Computed values

compound  space group  experiment  method  result
cubic LaY3  Pm-3m  -  GGA-PBE  magnetic moment per atom 0.00 μ_B/atom
trigonal BaAlSiH  P3m1  -  r²SCAN+rVV10  magnetic moment per atom 0.00 μ_B/atom
monoclinic KPtBr3  P21/c  -  r²SCAN+rVV10  magnetic moment per atom 0.00 μ_B/atom
α-PbO2  Pbcn  volume 13.49 Å³/atom (diffraction)  r²SCAN+rVV10  average volume per atom 13.5 Å^3/atom
cubic CaCu  Pm-3m  -  r²SCAN  E_form 0.01 eV atom⁻¹
monoclinic Ag3Mg2TaO6  C2/m  -  r²SCAN  average volume per atom 12.9 Å^3/atom
cubic NaBaPtSb  F-43m  -  r²SCAN  average volume per atom 24.6 Å^3/atom
strained Pt/Co2/Ir1/Au1 heterostructure (ε = −2.5%)  -  -  spin-polarised PBEsol  electron work function 5.45 eV; cap work of separation 6.04 J/m2
monoclinic NiPtAl2  P21  -  r²SCAN  ρ_calc 9.56 g/cm³; E_hull (compound itself excluded from the hull) 20 meV atom⁻¹; E_coh per atom 5.25 eV atom⁻¹; electronic DOS g(EF) 0.20 per eV per atom
orthorhombic La2Au  Pnma  -  r²SCAN  ρ_calc 8.59 g/cm³; E_hull (compound itself excluded from the hull) -13 meV atom⁻¹; E_coh per atom 4.39 eV atom⁻¹; electronic DOS g(EF) 0.89 per eV per atom
LiMgHf2Sn2  P-4m2  -  GGA-PBE  average volume per atom 21.1 Å^3/atom
SmRh2Si2  I4/mmm  -  r²SCAN  ρ_calc 8.24 g/cm³; E_hull (compound itself excluded from the hull) -95 meV atom⁻¹; electronic DOS g(EF) 0.47 per eV per atom